First-principles data

BLYP run on monostrontium ruthenate in #74 finished: DOS within ~0.2 eV of E_F = 0.414 states/eV per atom, spin polarization around the Fermi energy = -35.39 %, largest local spin magnetic moment μ_spin = 1.272 μ_B; vs experiment: SrRuO3 (Pnma): ordered moment = 1.4 μB (for Ru, at a low temperature, by neutron diffraction, on a powder)
BEEF-vdW run on Mg2Sc6O in Fm-3m finished: DOS within ~0.2 eV of E_F = 1.069 states/eV per atom, arithmetic mean of the Voigt and Reuss shear moduli = 41.34 GPa, Young's modulus E in the Hill approximation = 101.6 GPa, second-order elastic constant C11 = 97.80 GPa, second-order elastic constant C12 = 44.63 GPa, second-order elastic constant C44 = 55.57 GPa
r²SCAN run on YbPt in Pm-3m, +1.2% biaxial strain in the (111) plane (remark: doubtful: the average over energy may be far from the value at the Fermi level itself, and can even change the other way) finished: DOS within ~0.2 eV of E_F = 9.555 states/eV per atom
HSE run on intermetallic PuGa in #123 (remark: not the ground state) finished: DOS within ~0.2 eV of E_F = 0.561 states/eV per atom, spin polarization around the Fermi energy = 31.73 %, largest local spin magnetic moment μ_spin = 5.072 μ_B
GGA-PBEsol run on intermetallic Ag₄Mg₅Tl in #123, +3% (001) biaxial strain finished: DOS within ~0.2 eV of E_F = 0.318 states/eV per atom, mean biaxial stress (tension positive) = 1.602 GPa
MS2 run on CuBeSe₂ (copper beryllium selenide) in #122 finished: DOS within ~0.2 eV of E_F = 0.685 states/eV per atom
r²SCAN run on intermetallic Cd₃NbAu₄ in #123, constrained to the Mg₃NbAu₄ lattice finished: DOS within ~0.2 eV of E_F = 0.376 states/eV per atom
WC run on C15 HoAl₂ (remark: not the ground state) finished: DOS within ~0.2 eV of E_F = 5.437 states/eV per atom, spin polarization around the Fermi energy = -88.54 %, largest local spin magnetic moment μ_spin = 3.591 μ_B; vs experiment: ordered moment = 8.6 μB (for Ho, polarized neutron diffraction)
HSE run on IrCo2NiGa4 in R-3m finished: DOS within ~0.2 eV of E_F = 0.241 states/eV per atom, spin polarization around the Fermi energy = 3.18 %, largest local spin magnetic moment μ_spin = 1.621 μ_B
r²SCAN run on TiMoSe2Te2 in P3m1, +0.8% biaxial strain in the (0001) plane (remark: doubtful: the average over energy may be far from the value at the Fermi level itself, and can even change the other way) finished: DOS within ~0.2 eV of E_F = 0.253 states/eV per atom
r²SCAN run on Ag2PdSn in P21/m, +4.5% shear strain between [010] and [100] finished: DOS within ~0.2 eV of E_F = 0.332 states/eV per atom, ΔE vs. the undeformed cell = 1.123 meV atom⁻¹, shear stress = 0.477 GPa
r²SCAN+rVV10 run on BaYCo2O5 in P4/mmm, no spin finished: DOS within ~0.2 eV of E_F = 0.639 states/eV per atom
GGA-PBEsol run on intermetallic Pt₂In in #194, P = 10 GPa finished: DOS within ~0.2 eV of E_F = 0.289 states/eV per atom
HSE run on intermetallic Pr₃Sn in #221 finished: DOS within ~0.2 eV of E_F = 0.685 states/eV per atom, spin polarization around the Fermi energy = 12.23 %, largest local spin magnetic moment μ_spin = 2.488 μ_B
r²SCAN run on Ni5Al3 in Cmmm finished: DOS within ~0.2 eV of E_F = 0.459 states/eV per atom
GGA-PBEsol run on SrAl6 in P4/mmm finished: DOS within ~0.2 eV of E_F = 0.329 states/eV per atom
DFT-LDA run on intermetallic MoIrNi in #11, -0.5% (001) biaxial strain finished: DOS within ~0.2 eV of E_F = 0.754 states/eV per atom
GGA-PBEsol run on niobium monotelluride in #194, -1% (112̄0) biaxial strain finished: DOS within ~0.2 eV of E_F = 0.469 states/eV per atom, avg. Fermi velocity v_F = 4.124 10⁵ m/s, ΔE vs. the undeformed cell = 3.135 meV atom⁻¹, mean biaxial stress (tension positive) = -2.063 GPa
LDA+SOC run on YPt₂Ge₂ (yttrium platinum germanide) in #129 finished: DOS within ~0.2 eV of E_F = 0.542 states/eV per atom
GFN1-xTB (tight binding) run on SiGe8C in R3m (remark: doubtful: the k-mesh, or the interpolation on it, may be too coarse) finished: DOS within ~0.2 eV of E_F = 0.112 states/eV per atom
GGA-PBEsol run on Cu₂ZnVS₄ (copper zinc vanadium sulfide) in #82, constrained to the Cu₂ZnSnS₄ lattice finished: DOS within ~0.2 eV of E_F = 0.379 states/eV per atom, spin polarization around the Fermi energy = 99.98 %, largest local spin magnetic moment μ_spin = 1.131 μ_B
MS-PBEl run on Pd₂BiTe (palladium bismuth telluride) in #187 finished: DOS within ~0.2 eV of E_F = 0.506 states/eV per atom, avg. Fermi velocity v_F = 6.129 10⁵ m/s
r²SCAN run on intermetallic Ti₃W₂ in #166 finished: DOS within ~0.2 eV of E_F = 1.050 states/eV per atom
r²SCAN+SOC run on Sc₂Cu₂Al₂InSn in #65, +1.5% (100) biaxial strain finished: DOS within ~0.2 eV of E_F = 0.420 states/eV per atom